DFT results

Task: estimate the DFT-PBEsol result for GaInN$_4$SnZn (space group Pm).
Answer: volume per atom 13.4 Å³ per atom

Q: What does HISS give for Al$_3$CuNi$_2$ (space group Imma)?
A: The volume per atom is 14.0 Å³ per atom.

Task: estimate the Stillinger-Weber (force field) result for zinc-blende ZnS (space group F$\bar{4}$3m) (-2% biaxial strain in the (111) plane).
Answer: volume per atom 19.4 Å³ per atom
When unstrained ZnS (F-43m) is measured, the volume is 19.84 Å³/atom (diffraction).

Task: estimate the DFT (r2SCAN) result for AuRu (space group Fddd).
Answer: volume per atom 15.3 Å³ per atom

Task: estimate the hybrid DFT (HSE06) result for HgIn$_2$Se$_2$Te$_2$ (space group C2).
Answer: volume per atom 33.0 Å³ per atom

Q: What does DFT (LDA) give for CuAu-ordered GaInSb$_2$ (space group P$\bar{4}$m2)?
A: The volume per atom is 31.0 Å³ per atom.

Task: estimate the GFN1-xTB (tight binding) result for Al3P2As (space group P-4m2).
Answer: volume per atom 21.5 Å³ per atom

Q: What does DFT-PBEsol give for BaCa$_3$O$_4$ (space group Cmmm)?
A: The volume per atom is 15.4 Å³ per atom.

Task: estimate the DFT-PBEsol result for MgTe$_4$V$_2$ (space group C2/m).
Answer: volume per atom 24.6 Å³ per atom

Task: estimate the PET-MAD-S 1.6 (machine-learned potential) result for CsF$_6$HgK (space group P3m1).
Answer: volume per atom 17.5 Å³ per atom

Task: estimate the OFR2 result for In$_2$SeTe (space group P4mm).
Answer: volume per atom 27.3 Å³ per atom

Q: What does CHGNet 0.3.0 (machine-learned potential) give for Ag$_2$KO$_4$Rb (space group Amm2) (at 5 GPa)?
A: The volume per atom is 16.6 Å³ per atom.

Q: What does PET-MAD-S 1.6 (machine-learned potential) give for AlIrMo$_6$ (space group Pm$\bar{3}$)?
A: The volume per atom is 15.2 Å³ per atom.

Q: What does hybrid DFT (HSE06) give for Al$_5$Ru (space group Pmmm)?
A: The volume per atom is 15.0 Å³ per atom.

Q: What does SG4 give for CaGe$_3$Ir (space group I4mm)?
A: The volume per atom is 19.2 Å³ per atom.

Q: What does HSE03 give for W2MoGeC4 (space group P3m1)?
A: The volume per atom is 12.4 Å³ per atom.

Task: estimate the hybrid DFT (HSE06) result for MoO$_2$S$_2$Tl$_2$ (space group C2/c).
Answer: volume per atom 26.2 Å³ per atom

Q: What does hybrid DFT (HSE06) give for CdGaIrRh (space group F$\bar{4}$3m)?
A: The volume per atom is 14.9 Å³ per atom.

Task: estimate the DFT-PBEsol result for Mn2Ni3Ag (space group P4/mmm).
Answer: volume per atom 12.3 Å³ per atom

Q: What does PBE0 give for Ge$_2$S$_3$SeSn$_2$ (space group R3m) (remark: doubtful: it relaxed to a cell whose proportions differ from the given one's by over 8%)?
A: The volume per atom is 24.4 Å³ per atom.

Task: estimate the hybrid DFT (HSE06) result for ZrPtZn (space group P-62m).
Answer: volume per atom 17.4 Å³ per atom

Task: estimate the DFT-PBEsol result for CuSb$_2$ (space group Pnnm).
Answer: volume per atom 22.5 Å³ per atom

Task: estimate the DFT (r2SCAN) result for BaCaSe$_6$ (space group Amm2).
Answer: volume per atom 31.4 Å³ per atom

Task: estimate the OFR2 result for TeSe2 (space group P41212).
Answer: volume per atom 30.0 Å³ per atom